| Compound | Symmetry | Functional | Result | measured |
|---|---|---|---|---|
| TeO2 | P3221 | DFT (r2SCAN) | optical dielectric constant 4.59; frequency of the lowest Γ-point optical mode 114 cm-1; frequency of the highest optical mode at the Γ point (LO–TO splitting included) 779 cm-1 | TeO2 (alpha, tetragonal paratellurite, P41212): electronic permittivity 5.38 (single crystal, along c, 300 K, FT-IR reflectance) |
| ZrOF2·6H2O | P2/m | DFT (r2SCAN) | optical dielectric constant 2.35 | - |
| KSnF3 | R3c | DFT (r2SCAN) | optical dielectric constant 2.47; frequency of the lowest Γ-point optical mode 66 cm-1; frequency of the highest optical mode at the Γ point (LO–TO splitting included) 484 cm-1; mean polar phonon frequency 178 cm-1 | - |
| matlockite-type BaBrF | P4/nmm | DFT (r2SCAN) | optical dielectric constant 3.06; minimum optical vibrational frequency 75 cm-1; maximum phonon frequency ω_max 322 cm-1 | - |